{"compound": "cubic AgSc2Au", "space_group": "Fm-3m", "method": "WC", "calculated bandgap [eV]": 0.00}
{"compound": "Ta2Mo3", "space_group": "Fmmm", "method": "r2SCAN+SOC", "calculated bandgap [eV]": 0.00}
{"compound": "orthorhombic Y4AsBiSb2", "space_group": "Cmmm", "system": "-2.4% biaxial strain in the (001) plane", "method": "r2SCAN", "calculated bandgap [eV]": 0.00}
{"compound": "orthorhombic Be2PN3", "space_group": "Cmc21", "method": "HSE06", "calculated bandgap [eV]": 6.33}
{"compound": "triclinic PdPtSn2S8", "space_group": "P-1", "system": "+1.2% biaxial strain in the (100) plane", "method": "r2SCAN0", "calculated bandgap [eV]": 1.78}
{"compound": "trigonal HfFe5S6", "space_group": "P-31m", "method": "PBEsol", "remark": "not the ground state", "calculated bandgap [eV]": 0.00}
{"compound": "tetragonal SrZrO2Se", "space_group": "P4mm", "method": "PBEsol", "calculated bandgap [eV]": 2.34}
{"compound": "monoclinic GaAlB2N4", "space_group": "Cm", "method": "PBEsol", "calculated bandgap [eV]": 2.76}
{"compound": "trigonal Ta3Zr3CN2", "space_group": "P3m1", "system": "on the lattice of Ta3Nb3CN2", "method": "r2SCAN", "calculated bandgap [eV]": 0.00}
{"compound": "trigonal TiZn2", "space_group": "P-3m1", "system": "on the lattice of ScZn2", "method": "HSE06", "calculated bandgap [eV]": 0.00}
{"compound": "tetragonal MgZn4Se5", "space_group": "I-4m2", "method": "TASK", "calculated bandgap [eV]": 3.08}
{"compound": "6H-SiC", "space_group": "P63mc", "system": "+1.6% biaxial strain in the (0001) plane", "observed": "unstrained SiC (6H, P63mc): band gap = 2.86 eV (298 K, indirect)", "method": "WC", "calculated bandgap [eV]": 1.86}
{"compound": "TiZr2Zn3", "space_group": "P4/mmm", "method": "HSE06", "calculated bandgap [eV]": 0.00}
{"compound": "orthorhombic BiInSb2Te6", "space_group": "Imm2", "method": "HISS", "calculated bandgap [eV]": 0.00}
{"compound": "monoclinic KBiO2", "space_group": "C2/c", "method": "HSE06", "calculated bandgap [eV]": 2.72}
{"compound": "monoclinic Sb4Te4I3Cl", "space_group": "Cm", "method": "GW (G0W0 from r2SCAN)", "calculated bandgap [eV]": 1.18}
{"compound": "cubic Y3AlO", "space_group": "Pm-3m", "method": "HISS", "calculated bandgap [eV]": 0.00}
{"compound": "rhombohedral Ra2LaSbO6", "space_group": "R-3", "method": "SOGGA", "calculated bandgap [eV]": 3.86}
{"compound": "rhombohedral CdSbAs", "space_group": "R3m", "method": "HSE06", "calculated bandgap [eV]": 0.00}
{"compound": "orthorhombic cadmium telluride", "space_group": "Pnma", "observed": "CdTe (F-43m): band gap = 1.45 eV (bulk)", "method": "r2SCAN", "calculated bandgap [eV]": 1.04}
{"compound": "monoclinic In4Se5S", "space_group": "Cm", "method": "rVV10", "calculated bandgap [eV]": 0.24}
{"compound": "hexagonal krypton", "space_group": "P63/mmc", "system": "at 1 GPa", "observed": "Kr (solid, Fm-3m) at ambient pressure: band gap = 11.7 eV", "method": "HSE06+D3", "calculated bandgap [eV]": 8.75}
{"compound": "BaScLiSSe2", "space_group": "Cmcm", "system": "-1% biaxial strain in the (100) plane", "method": "HSE06", "calculated bandgap [eV]": 2.03}
{"compound": "rhombohedral SiAsH", "space_group": "R3m", "method": "rev-vdW-DF2", "calculated bandgap [eV]": 1.89}
{"compound": "orthorhombic Hf2N2Se", "space_group": "Immm", "system": "on the lattice of Hf2N2S", "method": "LC-ωPBE", "calculated bandgap [eV]": 8.08}
{"compound": "tetragonal Zn4O3S", "space_group": "I-42m", "system": "at 12 GPa", "method": "GLLB-SC", "calculated bandgap [eV]": 2.44}
{"compound": "hexagonal Cu3Sn", "space_group": "P63/mmc", "observed": "Cu3Sn (Cmcm): band gap = 0 eV (metallic, no gap)", "method": "HSE06", "calculated bandgap [eV]": 0.00}
{"compound": "cubic Cs2NaIrCl6", "space_group": "Fm-3m", "system": "+1.6% uniaxial strain along [110], other dimensions held", "method": "r2SCANh", "calculated bandgap [eV]": 2.81}
{"compound": "BaGa", "space_group": "C2/m", "method": "WC", "calculated bandgap [eV]": 0.00}
{"compound": "tetragonal CaPdRuSi2", "space_group": "I-4m2", "method": "HSE06", "calculated bandgap [eV]": 0.00}
{"compound": "Sc4Au6CuAg", "space_group": "I4mm", "method": "HSE06", "calculated bandgap [eV]": 0.00}
{"compound": "tetragonal BeHg3S4", "space_group": "I-42m", "system": "-0.5% biaxial strain in the (001) plane", "method": "GW (G0W0 from r2SCAN)", "calculated bandgap [eV]": 1.31}